DFT results

Q: What does PBEsol give for a Bi3Se3O(0001) slab in P6_3/m, no. 176 (12.1 Å film)?
A: The calculated bandgap is 0.00 eV.

Q: What does HSEsol+SOC give for an InAl4P4As(010) slab in Imm2, no. 44 (7.9 Å film)?
A: The calculated bandgap is 1.45 eV.

Task: estimate the HSE06 result for Mg3Y3AgZn2 in P-62m, no. 189.
Answer: calculated bandgap 0.00 eV

Task: estimate the mBEEF result for Zr2Ir6B in Fm-3m, no. 225.
Answer: calculated bandgap 0.00 eV

In the lab, Cu2HgSnSe4 (I-42m) shows a band gap of 0.17 eV (stannite, 300 K, direct).
Task: estimate the AM05 result for stannite Cu2HgSnSe4 in I-42m.
Answer: calculated bandgap 0.00 eV

Task: estimate the HSE06 result for a Nb4Mo3Cr(110) slab in P4/mmm, no. 123 (4.5 Å film).
Answer: calculated bandgap 0.00 eV

Task: estimate the HISS result for a (110)-cut slab of Zr3NbPd2 (about 10 Å thick ({110} on the underlying cubic axes)).
Answer: calculated bandgap 0.00 eV

Q: What does r²SCAN give for Ca3EuP2Br2 in Pm, no. 6 (remark: doubtful: so small a gap may close between the k-points)?
A: The calculated bandgap is 0.03 eV.

Q: What does r²SCAN give for a (010)-cut slab of Y6C2NTe3 (about 11 Å thick ({11-20} on the underlying hexagonal axes), with S for the outermost Te)?
A: The calculated bandgap is 0.00 eV.

Task: estimate the HSE06+D3 result for a 2D form of PtSSe in Cm, no. 8 (2 layers).
Answer: calculated bandgap 1.36 eV

Q: What does MVS give for Ta4SiSe8 in F-43m, no. 216?
A: The calculated bandgap is 0.00 eV.

Q: What does HISS+SOC give for the (010) surface of K2PdF3Br in Amm2 (9.9 Å film)?
A: The calculated bandgap is 3.61 eV.

Q: What does PBEsol give for the (100) surface of SrVCoP2 in I-4m2 (3.8 Å film)?
A: The calculated bandgap is 0.00 eV.

Q: What does HSE06 give for a (110)-cut slab of Sr2CaMg3 (about 9 Å thick (on the ordered crystal's own axes), with Ba for the outermost Ca)?
A: The calculated bandgap is 0.00 eV.

In the lab, TaP (I41md) shows a band gap of 0 eV (metallic, no gap).
Q: What does PBEsol give for TaP in P2_1/m, no. 11?
A: The calculated bandgap is 0.00 eV.

Q: What does r²SCAN give for a half-Heusler ThRhSb(110) slab (7.0 Å film)?
A: The calculated bandgap is 0.00 eV.

Q: What does HSEsol give for a 2D form of YHBrI in R3m, no. 160 (1 layer)?
A: The calculated bandgap is 4.36 eV.

Q: What does HSE06 give for MgHg4STe4 in I-4m2, no. 119?
A: The calculated bandgap is 0.50 eV.

When bulk LaNbO4 (monoclinic fergusonite, C2/c) is measured, the band gap is 4.35 eV (powder, UV-vis diffuse reflectance).
Task: estimate the r²SCAN result for the (110) surface of LaNbO4 in Cmc21 (7.6 Å film).
Answer: calculated bandgap 4.05 eV

Q: What does HSE06 give for the (10-10) surface of YbCuBi in P63mc (4.0 Å film)?
A: The calculated bandgap is 0.77 eV.

Task: estimate the HISS result for the (110) surface of CoNiCu in P4mm (3.5 Å film).
Answer: calculated bandgap 0.00 eV

Task: estimate the HSE06 result for a Ni8Cu3(100) slab in C2/m, no. 12 (3.8 Å film).
Answer: calculated bandgap 0.00 eV

Q: What does HSE06 give for a W7Cr6(10-11) slab in R-3m, no. 166 (4.1 Å film)?
A: The calculated bandgap is 0.00 eV.

Task: estimate the HSE06 result for NdTeCl in P4/nmm, no. 129 (remark: doubtful).
Answer: calculated bandgap 1.01 eV

Q: What does HISS give for the (101) surface of LiYS2 in I41/amd (9.7 Å film)?
A: The calculated bandgap is 3.84 eV.

Task: estimate the LDA result for the (11-20) surface of Sr3SSe2 in P-3m1 (10.8 Å film).
Answer: calculated bandgap 1.69 eV

Q: What does HSE06 give for a MgHg4Se5(100) slab in I-4m2, no. 119 (4.3 Å film)?
A: The calculated bandgap is 2.06 eV.

Task: estimate the HSE06 result for a Zr2CrZn(110) slab in P4/mmm, no. 123 (6.9 Å film).
Answer: calculated bandgap 0.00 eV

Task: estimate the LDA result for a Ba3Au4Cu2(001) slab in C2/m, no. 12 (8.7 Å film).
Answer: calculated bandgap 0.00 eV

Q: What does HSE06 give for a (11-20) film of Ti2GaN (about 9 Å thick (on the ordered crystal's own axes), with Zr for the outermost Ti)?
A: The calculated bandgap is 0.00 eV.

Task: estimate the PBEsol result for the (11-20) surface of V4SnC2Se in P-6m2 (7.7 Å film).
Answer: calculated bandgap 0.00 eV

Task: estimate the HISS result for NiAuSn3 in P2_1/c, no. 14.
Answer: calculated bandgap 0.00 eV